Simulation summary

monoclinic AgNb3O8 in #15 by GGA-PBEsol => ε(0) 32.4
HfZrS3Te in Cm, +1.5% biaxial strain in the (100) plane by r2SCAN+D3(BJ) => first-shell S bond distance (max.) 2.595 Å, ε_⊥ (normal to the (100) plane) -0.698 %
hexagonal Zr2N2Se in #194, (0001) plane strained biaxially by +1%, remaining dimensions unchanged by HISS => computed electronic band gap 1.56 eV
orthorhombic In6P5As in #21 by GGA-PBEsol => wavenumber of the lowest-lying optical phonon at the Brillouin zone centre (negative if imaginary) 56.26 1/cm, average κ_L at 300 K 36.22 W m-1 K-1, directionally averaged lattice thermal conductivity at 300 K without isotope scattering 36.40 W m-1 K-1
tetragonal YPdZnGa2 in #119 by r2SCAN meta-GGA => density 7.343 g/cc, average distance from each atom to its closest neighbor 2.613 Å, length of lattice vector a 4.151 Å, lattice parameter c 10.50 Å, average nearest-neighbor distance at the 5-coordinate Ga site 2.494 Å
cubic ZrNbV4 in #216, uniaxial strain ε = +1% along [111] by r2SCAN meta-GGA => density of states within about 0.2 eV of the Fermi energy 1.801 states/eV per atom, strain energy -0.099 meV/atom, uniaxial normal stress (compression negative) -0.090 GPa
CdRhPdZn in F-43m by PET-MAD-S 1.6 (machine-learned potential) => polycrystalline shear modulus in the Voigt-Reuss-Hill approximation 50.22 GPa, VRH-averaged elastic modulus E 134.9 GPa, C11 187.0 GPa, C12 121.0 GPa, C44 66.52 GPa, Poisson's ratio (Hill) 0.343
hexagonal YPt2Al in #194 by GGA-PBEsol => bulk modulus B_0 142 GPa
tetragonal K2HgSnSe4 in #121, under 1 GPa by LC-ωPBE => computed min. direct gap 7.085 eV
tetragonal LaPdZnGe2 in #119 by GGA-PBEsol => C33 171.3 GPa, C44 45.36 GPa, direction-averaged Drude plasma frequency 4.038 eV, free-carrier plasma energy in the ab plane 4.247 eV, bare c-axis plasma frequency ω_p,c 3.582 eV, ρ × λ (directional average) 21.50 10⁻¹⁶ Ω m²
tetragonal TaNbPd in #129 by r2SCAN meta-GGA => formation enthalpy -0.27 eV atom⁻¹
WV3C4 in P-6m2, on the lattice of WMo3C4 by r2SCAN meta-GGA => average distance from each atom to its closest neighbor 2.179 Å, average nearest-neighbor distance at the 6-coordinate V site 2.193 Å
scheelite-type scandium vanadate in #88 by r2SCAN meta-GGA => ε(0) 21.8
θ-aluminum oxide, under 6 GPa by r2SCAN meta-GGA => first-shell O bond distance (max.) 1.975 Å, relative volume variation -2.735 %
tetragonal Ni2AgIn in #123 by HSE12s => volume 14.4 A^3/atom
ScGaAl2N4 in Pm, at 16 GPa by mBEEF => volume 10.7 A^3/atom
YIn in Cmcm by HSE06 hybrid DFT (remark: doubtful: it relaxed to a cell whose proportions differ from the given one's by over 8%) => density of states within about 0.2 eV of the Fermi energy 0.669 states/eV per atom, ⟨v_F⟩ 3.395 10⁵ m/s
rhombohedral Lu2N in #166, using the Y2N cell parameters by r2SCAN+D3(BJ) (remark: without LO-TO splitting) => highest-frequency Γ mode without LO–TO splitting 348 1/cm
tetragonal ScZrTi2P2 in #107 by GGA-PBEsol (remark: without LO-TO splitting) => highest-frequency Γ mode without LO–TO splitting 362 1/cm
trigonal Ta2TiSiC4 in #156 by GGA-PBEsol => C33 343.4 GPa, C44 53.08 GPa, Poisson's ratio (Hill) 0.333, longitudinal wave speed c_L in a polycrystal 6.173 km s⁻¹, polycrystalline shear wave velocity 3.086 km s⁻¹, Debye temperature derived from elastic moduli 441.3 K
rhombohedral AuRhO2 in #166 by PET-OMAD-S (machine-learned potential) => volume 12.4 A^3/atom
AlB4N5 in I-4m2, -2.25% biaxial strain in the (001) plane by GGA-PBEsol => ε(0) 8.5
Ba3Sr3P3ICl2 in Cm, -3.6% biaxial strain in the (001) plane by HSE12 => volume 33.1 A^3/atom
27R-SiC in R3m, -3% uniaxial strain along [1-100] by non-SCC DFTB (tight binding) => wavenumber of the lowest-lying optical phonon at the Brillouin zone centre (negative if imaginary) 104.2 1/cm
orthorhombic YSbO4 in #65 by PET-OMAD-S (machine-learned potential) => volume 13.3 A^3/atom
Sc2MoGa3 in R-3m by PET-OMAD-S (machine-learned potential) => C44 68.43 GPa, highest phonon frequency at q = 0 for the cell used in the calculation 320.4 1/cm, Poisson's ratio (Hill) 0.271, longitudinal wave speed c_L in a polycrystal 5.328 km s⁻¹, polycrystalline shear wave velocity 2.986 km s⁻¹, Debye temperature derived from elastic moduli 384.0 K
BaSrF2 in R-3m by GGA-PBEsol => volume 27.5 A^3/atom
powellite (calcium molybdate), uniaxial strain ε = +1% along [001] by r2SCAN meta-GGA => ε(0) 10.9; vs experimental value: unstrained CaMoO4 (I41/a): static permittivity 9.5 (ceramic, microwave, sintered with Y2O3-Li2O aid at 775 C)
ScZr2MgN in P4/mmm, +2.4% biaxial strain in the (001) plane, other dimensions held by HSE06 hybrid DFT => computed electronic band gap 0.00 eV
trigonal AuAg2Sn in #156 by r2SCAN meta-GGA => C44 -7.42 GPa, direction-averaged Drude plasma frequency 8.386 eV, free-carrier plasma energy in the ab plane 8.831 eV, bare c-axis plasma frequency ω_p,c 7.415 eV, ρ × λ (directional average) 9.426 10⁻¹⁶ Ω m², in-plane ρλ product 8.398 10⁻¹⁶ Ω m²
wurtzite gallium nitride, uniaxial strain ε = -2.4% along [1-100] by PET-MAD-S 1.6 (machine-learned potential) => volume 11.2 A^3/atom; vs experimental value: unstrained GaN (P63mc): volume 11.52 Å³/atom (diffraction)
monoclinic InGa3TeSeS2 in #8 by rVV10 => polycrystalline shear modulus in the Voigt-Reuss-Hill approximation 14.49 GPa, VRH-averaged elastic modulus E 37.08 GPa, highest phonon frequency at q = 0 for the cell used in the calculation 304.8 1/cm, energy relative to the composition-weighted average of Ga4TeSeS2 and In4TeSeS2 in their Cm forms 17.31 meV/atom, Poisson's ratio (Hill) 0.280